DFT results

r²SCAN+U+rVV10, without spin-orbit coupling, averaged at 300 K, over all directions predicts that orthorhombic BiFeO₃ has an avg. m_h* of 1.73 m_0. r2SCAN gives a (102) slab of ordered Pd₂Ge₀.₅Si₀.₅ (space group Pnma) an E_surf of 1.47 J m-2. r2SCAN predicts that In1 Te3 Y4 (space group Cmmm) has a ρ_calc of 5.94 g/cm^3, a decomposition energy (negative if stable) of 17 meV atom⁻¹, a cohesive energy of 4.54 eV per atom and a DOS(E_F) of 0.39 per eV per atom. r2SCAN gives tetragonal tungsten bronze Ba₃Ta₅O₁₅ a net magnetization of 0.00 μB/atom. r²SCAN+rVV10 gives CaSnSe2 (space group I41/amd) a shear modulus of 31 GPa and a Young's modulus E of 78 GPa. r2SCAN predicts that the point defect Oᵢ in Ge1 Pt1 Y2 (space group P2₁/m) has an E_bind (single O interstitial) of 4.02 eV, an effective volume of one added oxygen atom of 8.8 Å3 and a difference in total cell magnetic moment (with minus without one interstitial O atom) of 0.00 Bohr magnetons. r²SCAN+rVV10 gives HgTeSe2 (space group P21/c) a ρ_calc of 6.97 g/cm^3, a decomposition energy (negative if stable) of 51 meV atom⁻¹ and a cohesive energy of 2.25 eV per atom. r²SCAN+rVV10 predicts that Y4BiTe3 (space group I4/mmm) has a ΔH_f of -1.46 eV per atom. r2SCAN gives the point defect Va_O⁰ in hollandite RbV₄O₈ (O-rich conditions) a ΔE_f of 3.39 eV. HSE06 predicts that FeSi-type RuSi (space group P213) has a valence band complexity factor N_v*K* from HSE06 of 3.0, a hole mass m_h along the lowest-mass direction with the HSE06 hybrid functional of 1.26 m_0, a m_h* in the heaviest direction (HSE06) of 1.26 m_0, a smallest HSE06 direct gap between the top two valence bands near the band edge of 0.33 eV, an assured N_v*K* for holes (HSE06) of 3.0 and an assured DOS mass m_d* for holes from HSE06 of 2.61 m_0. r²SCAN+rVV10 gives Nb2CS MAX phase (space group P63/mmc) an incompressibility of 204 GPa. r2SCAN gives Dy3 Lu2 Se7 (space group C2/m) a surface energy weighted by Wulff facet area fractions of 0.60 J m-2, an area fraction of the dominant facet family in the Wulff shape of 49 %, a flatness of the Wulff construction of 1.094, an elongation of the Wulff shape of 1.01, a sphericity of the equilibrium crystal shape of 0.88 and a nanoparticle formation energy (size 5 nm) of -1.993 eV per atom. r²SCAN+rVV10 predicts that Cu1 O1 Rb1 (space group I4/mmm) has an incompressibility of 33 GPa. r²SCAN+U gives Cs2 Cu3 F10 Ni1 (space group P1̄) a mean atomic volume of 15.3 Å³/atom. r²SCAN+U gives a (010) slab of Ba4 Mo3 O10 (space group I4/mmm) (on: anion) an energy of adsorption E_ad of H bound to an anion of -0.49 eV. r²SCAN+rVV10 gives Hf7 O16 Si1 (space group P1) a ΔH_f of -3.68 eV per atom. r²SCAN+U predicts that As2 Ca1 Fe2 O9 (space group Pnma) has an incompressibility of 77 GPa. r2SCAN predicts that Nb1 O8 Pr2 Sb1 (space group I4̄m2) (remark: 4f levels left out) has a calculated electronic band gap of 3.94 eV. an optimally tuned hybrid with spin-orbit coupling predicts that Ge2 N3 Na1 (space group Cmc2₁) has a calculated electronic band gap of 4.51 eV. r²SCAN+D4 gives HgC₄N₂H₄Br₂ (space group C2/m) a mean atomic volume of 14.3 Å³/atom. Experiment gives it a volume of 14.24 Å³/atom (100 K, diffraction). r²SCAN+rVV10 gives a (101̄7) slab of C1 La2 (space group R3̄m) a work function φ of 2.51 eV. HSE06 gives ilmenite NaNbO₃ a calculated electronic band gap of 5.76 eV. Experiment gives NaNbO3 (Pbcm) a band gap of 3.48 eV. r2SCAN gives Cr1 Ru3 (space group P6₃/mmc) a mean atomic volume of 13.4 Å³/atom. r2SCAN predicts that a (103) slab of Co2 Si2 Zr1 (space group I4/mmm) (nonmagnetic calculation) has an E_surf of 2.18 J m-2.